Formula & Symmetry & Case & Theory & Remark & Volume [Å³/atom] & measured \\
\hline
orthorhombic CaIrPd & Imma & - & r²SCAN & - & 18.3 & - \\
trigonal VWZn & P3m1 & biaxial ε$_{∥}$ = -2%, (11$\bar{2}$0) plane & GGA-PBEsol & - & 13.8 & - \\
27H-SiC & - & [11$\bar{2}$0] axis strained uniaxially by +0.5% & MACE-MPA-0 (machine-learned potential) & - & 10.6 & unstrained SiC (R3m): volume = 10.34 Å³/atom (diffraction) \\
tetragonal Sc$_{5}$In$_{4}$Ge & P4/mmm & - & r²SCAN & - & 21.7 & - \\
orthorhombic LuSeCl & Pmmn & - & HSE06+D3 & - & 28.0 & - \\
HfTiAu2 & C2/m & - & GGA-PBEsol & doubtful: it relaxed to a cell whose proportions differ from the given one's by over 8% & 17.7 & - \\
cubic In$_{2}$Ge$_{2}$S$_{7}$ & Fd$\bar{3}$m & at a pressure of 4 GPa & SOGGA & - & 19.1 & - \\
Pd8Al & I4/mmm & at 3 GPa & GGA-PBEsol & - & 14.2 & - \\
hexagonal Ti$_{2}$TaC & P6$_{3}$/mmc & - & rev-vdW-DF2 & - & 14.2 & - \\
rhombohedral Y$_{6}$MoO$_{12}$ & R$\bar{3}$ & - & r²SCAN & - & 13.5 & - \\
trigonal In$_{3}$Ga$_{5}$Se$_{5}$S$_{3}$ & P3m1 & biaxial ε$_{∥}$ = -0.75%, (0001) plane & rev-vdW-DF2 & - & 25.2 & - \\
hexagonal Co$_{4}$PtNi & P$\bar{6}$m2 & - & MACE-MPA-0 (machine-learned potential) & - & 12.0 & - \\